Formula & Symmetry & Case & Method & Remark & Result & measured \\
\hline
RuNi3Si2 & P-6m2 & - & PET-OMat-S (machine-learned potential) & - & lowest optical phonon at the zone centre (negative if imaginary) -68.58 cm⁻¹ & - \\
α-WC & - & - & MACE-MPA-0 (machine-learned potential) & - & elastic constant C44 231.2 GPa; Poisson's ratio (Hill average) 0.280; longitudinal speed of sound in a polycrystal 7.260 km/s; transverse speed of sound in a polycrystal 4.013 km/s; elastic Debye temperature 613.2 K & C44 328 GPa (single crystal, ultrasonic pulse-echo), Poisson's ratio 0.22 (hexagonal), longitudinal speed of sound 7.18 km/s (ceramic, 98.5% dense, sound velocity measurement), transverse speed of sound 4.4 km/s (ceramic, 98.5% dense, sound velocity measurement), Debye temperature 621 K (calorimetric, per gram-atom basis, average or preferred value, low-temperature heat capacity) \\
NaZnP & P$\bar{6}$m2 & - & HSE & - & elastic constant C33 52.85 GPa; elastic constant C44 5.54 GPa; Poisson's ratio (Hill average) 0.295 & - \\
Sc$_4$Ag$_2$MgAl & R$\bar{3}$m & - & r²SCAN & - & density of states within about 0.2 eV of the Fermi level 0.833 states/eV per atom & - \\
BiAlO$_3$ & P2$_1$/m & - & r²SCAN & - & calculated band gap 3.20 eV & - \\
SrPb$_2$Te$_3$ & P$\bar{3}$m1 & - & SCAN & - & energy of formation -0.90 eV/atom & - \\
SiF$_4$ & I$\bar{4}$3m & - & vdW-DF-cx & - & calculated smallest direct gap 8.429 eV & - \\
Ge2SiC & R3m & - & GGA-PBEsol & - & energy of formation 0.43 eV/atom & - \\
In$_3$GaP$_3$Bi & Cm & - & PET-OMAD-S (machine-learned potential) & without LO-TO splitting & top optical phonon 336 cm-1 & - \\
Ce2Pt4ZnAl3 & P-4m2 & on the lattice of Ce2Pt4ZnSn3 & PBEsol+SOC & - & net moment 0.18 μB/atom & - \\
RbZnCrF$_6$ & P312 & - & r²SCAN & - & net moment 0.33 μB/atom & - \\
MgCd3Se4 & C2/m & +3% uniaxial strain along [100] & HSE & - & calculated smallest direct gap 0.840 eV; energy relative to the unstrained cell 5.126 meV/atom; uniaxial stress, positive in tension 2.581 GPa & - \\